r2SCAN+rVV10 predicts that the (110) surface of Cu2ZnIn2S5 (space group I-42d) has a surface energy of 0.67 J m-2.

In experiments on LiO4ScSi (Pnma), the bulk modulus is 118 GPa (olivine, single crystal, 300 K, isothermal, K' fixed at 4, high-pressure X-ray diffraction). HSE06 predicts that olivine-type LiO4ScSi has a K_HSE06 of 114 GPa, an elastic shear modulus μ at the HSE06 level of 70 GPa and a HSE06 Young's modulus of 174 GPa.

HSE06 predicts that triclinic O32S7SiTe8 (space group P1) has a calculated fundamental gap including spin–orbit effects of 4.13 eV, a density ρ of 3.90 g cm⁻³ and a formation energy with respect to competing phases of 149 meV per atom.

the study of a defect (r2SCAN, along one configuration coordinate) gives Pb on the Ca site (Pb_Ca) in hexagonal CaOSZn (space group P63mc) a FWHM of the defect emission band at room temperature of 0.47 eV and a Huang–Rhys parameter S of the defect center of 10.8.

HSE06 predicts that Mg3MoN4 (space group Pmn21) has an average volume per atom of 12.7 Å3/atom.

PBEsol gives Ba5SrO6 (space group C2/m) a modulus of rigidity of 40 GPa and an elastic modulus of 102 GPa.

a calculation of effective masses (r2SCAN on HSE06's structure, without spin-orbit coupling) predicts that hexagonal BaBe2O4Zn (space group P-62c) has an energy separation between the CBM and the opposite-spin conduction band edge of 0.00 eV, a splitting between the lowest and next conduction bands at the conduction band minimum of 0.35 eV, a closest approach in energy of the top valence band to the next lower band around the VBM of 0.00 eV, a minimum eigenvalue of the hole effective-mass tensor of 1.49 m_e, a maximum eigenvalue of the hole effective-mass tensor of 1.62 m_e and a depth of the highest opposite-spin valence state below the valence band maximum of 0.00 eV.

LDA gives the (101) surface of Zr2Ge (space group I4/mcm) a workfunction of 3.66 eV.

BEEF-vdW, on RPBE's structures predicts that the (010) surface of Cu4AuZn (space group P21/m) (slab: large) has a ΔE_ads of H* (DFT, BEEF-vdW) of 0.10 eV, a ΔE_ads of S* (DFT, BEEF-vdW) of -1.10 eV and an E_ads(H) − E_ads(S) (BEEF-vdW) of 1.20 eV.

HSE06 predicts that rhombohedral AgLaO2 (space group R-3m) has a calculated direct gap Eg^dir of 4.28 eV and a calculated fundamental gap including spin–orbit effects of 4.19 eV.

r2SCAN+rVV10 gives Ba2Ni5Ge4 (space group C2/m) an E_form of -0.48 eV per atom.

the study of adsorption in BEEF-vdW (on RPBE's structures) gives orthorhombic AlCZr3 (010) (space group Cmcm) a BEEF-vdW ensemble standard deviation of the CO adsorption energy of 0.35 eV.

r2SCAN+rVV10 gives a neutral Te vacancy (V_Te) in rhombohedral BiLi3Te3 (space group R-3) a change in total supercell magnetisation on introducing a vacancy of 0.00 Bohr magnetons.

r2SCAN predicts that a neutral N vacancy (V_N) in hexagonal Hf3InN2 (space group P63/mmc) (N-rich) has a defect formation enthalpy ΔHf of 3.73 eV.

r2SCAN predicts that cubic OsTcV2 (space group Fm-3m) has an average volume per atom of 13.6 Å3/atom.

r2SCAN+rVV10 predicts that rhombohedral Ag3CeTe3 (space group R-3) has a density ρ of 7.11 g cm⁻³, a formation energy with respect to competing phases of 12 meV per atom and a cohesive energy Ec of 3.73 eV per atom.

r2SCAN+rVV10 predicts that orthorhombic BaCdS2 (001) (space group Pnma) (remark: about 1.6 eV less on a face of like energy) has an EA (semi-local DFT) of 3.99 eV and a depth of the valence band maximum below the vacuum level in semilocal DFT of 6.10 eV.

Measurements on AgSc (Pm-3m) find a formation enthalpy of -52.5 kJ/mol. PBEsol gives B2 AgSc (space group Pm-3m) an E_form of -0.31 eV per atom.

Experimentally, Ga0.5In0.5As (alloy, F-43m) has a band gap of 0.81 eV. DD-RSH-CAM with spin-orbit coupling predicts that CuAu-I ordered InGaAs2 (space group P-4m2) has a calculated bandgap energy of 0.68 eV.

HSE06 gives orthorhombic Ag3LiO32Ta12 (space group P222) an E_form of -2.64 eV per atom.

RPBE gives the (010) surface of Mn11Sb8 (space group Pmn21) (remark: on the MnSb side of (010), next to Mn and Sb) an E_ads(dissociated N2, adjacent fragments, RPBE) of -0.80 eV.

r2SCAN+rVV10 predicts that rhombohedral Al3ReY2 (21-31) (space group R-3m) has a workfunction of 3.51 eV.

r2SCAN+rVV10 gives Ag2ZrF7 (space group P21/c) a largest local moment of 0.47 Bohr magnetons, a spontaneous magnetization of 0.09 T and a FM stabilisation energy against the most favourable competing order of 10 meV per magnetic atom.

HSE06 gives TlAsO3 (space group R-3) an electron complexity factor (HSE06) of 4.8, a me* (HSE06, lightest direction) of 0.86 m_e, a me* (HSE06, heaviest direction) of 0.90 m_e, a smallest HSE06 direct gap between the first and second conduction bands near the band edge of 0.68 eV, an assured electron complexity factor (HSE06) of 1 and an assured electron density-of-states effective mass (HSE06) of 0.46 m_e.